Computed values

When SbAsV2O8 in P1 is calculated with DFT-LDA, the cell volume per atom is 11.2 A^3/atom. When PbZnO2 in P4mm (uniaxially strained by +2% along [100], zero transverse strain) is calculated with rev-vdW-DF2, the strain-induced change in total energy is 2.029 meV per atom and the uniaxial stress (tension positive) is 2.253 GPa. When α-lithium gallate is calculated with GGA-PBE, the cell volume per atom is 9.1 A^3/atom. Measurements on LiGaO2 (Pna21) find a volume of 10.75 Å³/atom (diffraction). We ran rSCAN on CsCl-type cobalt monosilicide and found that its density of states within about 0.2 eV of the Fermi energy is 0.364 states/eV per atom, its spin polarisation in the vicinity of the Fermi level is -46.86 % and its max. atomic spin moment ms is 0.937 μ_B. We ran GGA-PBE on ordered In0.5Ga0.5BN2 in P-42m and found that its static εr is 14.7. We ran GGA-PBE on VCr3Si4 in R3 and found that its formation energy is -0.33 eV per atom. We ran GGA-PBEsol on NiPd2Co in P2/m and found that its computed electronic band gap is 0.00 eV. When ordered InCl0.5I0.5 in Amm2 (uniaxially strained by +1.5% along [010], zero transverse strain) is calculated with rev-vdW-DF2, the mean NN distance is 3.014 Å, the minimum distance from I to its nearest neighbors is 3.205 Å and the d_max from I to its first coordination shell is 3.346 Å.